DFT results

compound & space group & functional & remark & compression modulus [GPa] & measured \\
\hline
trigonal Mn$_{5}$HgS$_{2}$Te$_{4}$ & #156 & PET-OMat-S (machine-learned potential) & not the ground state & 34 & - \\
monoclinic Sc$_{6}$N$_{3}$SO$_{2}$ & #12 & PBEsol & - & 176 & - \\
monoclinic K$_{2}$InI$_{5}$ & #5 & PET-MAD-S 1.6 (machine-learned potential) & - & 7 & - \\
hexagonal LuCuGa & #194 & HSE06 & - & 86 & - \\
hexagonal LuSc$_{3}$B$_{8}$ & #191 & PET-OMat-S (machine-learned potential) & - & 174 & - \\
hexagonal Mo$_{2}$Ga$_{2}$C & #194 & PET-OMAD-S (machine-learned potential) & - & 136 & bulk modulus 139 GPa (synchrotron X-ray diffraction in a diamond anvil cell) \\
trigonal LaYGa$_{2}$Al$_{2}$ & #164 & PET-OMat-S (machine-learned potential) & - & 61 & - \\
tetragonal CdBeZn$_{2}$O$_{4}$ & #121 & PBEsol & - & 146 & - \\
CaPbSn2Te4 & P2/m & PBEsol & - & 45 & - \\
C2 Cs1 S6 Sc1 & R-3 & PET-OMat-S (machine-learned potential) & - & 21 & - \\
orthorhombic YLaSi$_{2}$ & #38 & HSE06 & - & 82 & - \\
Pd2NiGa & P4/mmm & HSE06 & - & 165 & - \\
cubic AuGeSb & #198 & PET-OMat-S (machine-learned potential) & - & 71 & - \\
monoclinic CdZn$_{2}$SSe$_{2}$ & #8 & PET-MAD-S 1.6 (machine-learned potential) & - & 60 & - \\
rhombohedral BaZn$_{2}$Si & #166 & HSE06 & - & 43 & - \\
tetragonal BeHgS$_{2}$ & #115 & LDA & - & 82 & - \\
SrVP2O8 & C2/m & PET-OMat-S (machine-learned potential) & - & 70 & - \\
InAlSe2 & R3m & r2SCAN & - & 49 & - \\
La2Al2Se3S & Pm & HISS & - & 56 & - \\
orthorhombic YRhC$_{2}$ & #38 & PBEsol & - & 167 & - \\
orthorhombic Cd$_{2}$Zn$_{2}$S$_{3}$Se & #25 & PBEsol & - & 66 & - \\
monoclinic Sr$_{6}$SbAs$_{2}$Br$_{3}$ & #12 & PBEsol & - & 28 & - \\
cubic SnS$_{2}$ & #227 & r2SCAN & - & 45 & SnS2 (berndtite, P-3m1): bulk modulus 29 GPa (single crystal, linear P-V fit to 5 GPa, static compression) \\
TaNiSi & C2/m & SevenNet-0 (machine-learned potential) & - & 202 & - \\
monoclinic ZnSbAs$_{2}$ & #8 & PET-OMAD-S (machine-learned potential) & - & 63 & - \\
monoclinic CsRbGa$_{2}$S$_{4}$ & #5 & PET-OMAD-S (machine-learned potential) & - & 15 & - \\
Ca2AuMg & P4/mmm & HSE06 & - & 35 & - \\
tetragonal CsRbCa$_{2}$AsSb & #99 & LDA & - & 22 & - \\
tetragonal ordered In$_{0.5}$Ga$_{0.5}$N & #115 & r2SCAN & - & 163 & - \\
LaScPt2 & Amm2 & HSE06 & - & 102 & - \\
Tl4BiSb3 & I4/mmm & rVV10 & - & 37 & - \\
Ba2BO3Cl & P-3m1 & HISS+SOC & - & 54 & - \\